DFT results

* α-ZrNI [Pmmn]: r2SCAN+rVV10 density ρ 5.30 g cm⁻³, cohesive energy 5.74 eV per atom [experimental value: density 5.31 g/cm³ (FeOCl type, X-ray density, X-ray powder diffraction)]
* CaRh2Si2 [I4/mmm]: PBEsol formation energy from the elements -1.02 eV per atom
* TaNbO$_{5}$ [P$\bar{1}$, #2]: r2SCAN+D4 (remark: without LO-TO splitting) ω$_{max}$(Γ) 949 cm-1
* CsBrCl4 [C2/m], gap: HSE06: the Bethe-Salpeter equation (on r2SCAN's bands) BSE binding energy of the lowest singlet exciton 1.925 eV, energy of the first bright exciton relative to the lowest singlet exciton 1116 meV, energy of the first non-dark singlet exciton relative to the lowest singlet 71 meV, total oscillator strength density of the lowest-lying bright exciton 5.74 per nm³, f$_{osc}$ (first bright exciton, optimal polarization) 17.2 per nm³, ΔE$_{ST}$ 820.6 meV
* ScAu2 [I4/mmm]: r2SCAN width of the photon-energy interval showing hyperbolic behaviour 0.00 eV, C* 6, CIE L* 78, a* -5, color coordinate b* 4, lowest plasma energy ħω_p over all polarisations 4.17 eV
* LuCuS$_{2}$ [P2$_{1}$/c, #14]: r2SCAN+rVV10 mean atomic volume 17.6 Å3/atom [experimental value: LuCuS2 (Pnma): volume 20.06 Å³/atom (diffraction)]
* Hg2SeBr2 [I-4m2]: HSE06 calculated min. direct gap 1.32 eV
* ScIrTe [F$\bar{4}$3m, #216]: r2SCAN density ρ 9.68 g cm⁻³, energy above the lowest-energy combination of other phases 73 meV atom⁻¹, cohesive energy 5.49 eV per atom
* K$_{3}$BC$_{2}$N$_{2}$ [Imm2, #44], species: O2: r2SCAN+rVV10 energy release (−ΔE) on reactive uptake of O$_{2}$ 9.16 eV per molecule, relative mass taken up as O$_{2}$ in the first step 12.3 %
* Zn$_{2}$InO$_{2}$(BO$_{3}$) [Pbam, #55]: r2SCAN formation energy from the elements -1.96 eV per atom
* Mg$_{2}$TeI$_{2}$ [R$\bar{3}$m, #166]: HSE06+D3 mean atomic volume 29.1 Å3/atom
* Ca$_{5}$As$_{3}$H [P6$_{3}$/mcm, #193]: HSE06 mean atomic volume 22.9 Å3/atom
* Ba$_{3}$Nb$_{16}$O$_{23}$ [Cmmm, #65]: r2SCAN width of the photon-energy interval showing hyperbolic behaviour 0.00 eV, C* 7, CIE L* 69, a* 1, color coordinate b* 7, lowest plasma energy ħω_p over all polarisations 1.19 eV
* calcium thiocyanate [C2/c, #15], gap: own, wavelength: 589, thickness: 500: r2SCAN with independent particles and r2SCAN's gap, at long wavelengths index of refraction n(λ → ∞) at the independent-particle level 2.07, static birefringence Δn (IPA) 0.571
* lithium hydrosulfide [R3m, #160]: r2SCAN+rVV10 magnetic moment per atom 0.00 μB per atom
* Th$_{3}$GeC [Pm$\bar{3}$m, #221]: r2SCAN formation energy from the elements -0.33 eV per atom
* Nb$_{2}$AlSb$_{3}$ [P$\bar{4}$m2, #115]: r2SCAN formation energy from the elements -0.34 eV per atom
* SnSiO4 [P2/c]: r2SCAN electron DOS mass 0.31 m_e, electron effective mass in the lightest direction 0.31 m_e, effective electron mass m$_{n}$* in the direction of largest mass 0.33 m_e, splitting between the lowest and next conduction bands at the conduction band minimum 2.99 eV, hole density-of-states effective mass 11.50 m_e, hole effective mass in the lightest direction 2.50 m_e
* Li$_{2}$Mg$_{3}$Si$_{2}$ [R3m, #160]: r2SCAN formation energy from the elements -0.24 eV per atom
* Li2MgCl4 [Cmmm]: HSE06 calculated min. direct gap 7.29 eV
* KB2PO6 [Cc]: r2SCAN+rVV10 static dielectric constant κ 5.0
* RhTi4N3 [R-3m]: r2SCAN magnetic moment per atom 0.00 μB per atom
* Li$_{6}$Mg$_{5}$In$_{4}$Cl$_{20}$ [I4/mmm, #139]: r2SCAN+rVV10 magnetic moment per atom 0.00 μB per atom
* Pt$_{2}$NiGe [I4/mcm, #140], pH: 7: a Pourbaix diagram (r2SCAN, with tabulated energies of ions and oxides) ΔG$_{pbx}$ (pH 7, 1.23 V) 2.17 eV per atom, fraction of non-O, non-H atoms dissolved or released as gas at pH 7 and 1.23 V 50 %, V(O-containing solid products)/V(parent) at pH 7, E = 1.23 V 1.2